Computed values

crystal  symmetry  theory  remark  formation enthalpy [eV per atom]  expt.
tetragonal Ti$_3$Pt$_3$Ge$_2$C  I$\bar{4}$m2, No. 119  rev-vdW-DF2  doubtful: it includes the strain energy of another functional's geometry  -0.38  -
triclinic RbScTeSe  P1, No. 1  DFT-PBEsol  -  -1.41  -
rhombohedral ordered GaAs$_{0.5}$Sb$_{0.5}$  R$\bar{3}$m, No. 166  DFT-r2SCAN  -  0.01  -
orthorhombic TiS$_2$  Pca2$_1$, No. 29  DFT-r2SCAN  -  -1.32  TiS2 (P-3m1): formation enthalpy -407 kJ/mol, or -1.406 eV/atom (powder, thermochemical tables of Kubaschewski et al.)
CuAu-ordered CuAlSe2  P-4m2  DFT-PBEsol  -  -0.59  -
SnSi3O8  Pmmm  rev-vdW-DF2  doubtful: it includes the strain energy of another functional's geometry  -2.43  -
orthorhombic HfZrCN  Pmma, No. 51  PET-MAD-S 1.6 (machine-learned potential)  -  -1.45  -
orthorhombic TiVGe$_4$  F222, No. 22  DFT-PBEsol  -  -0.38  -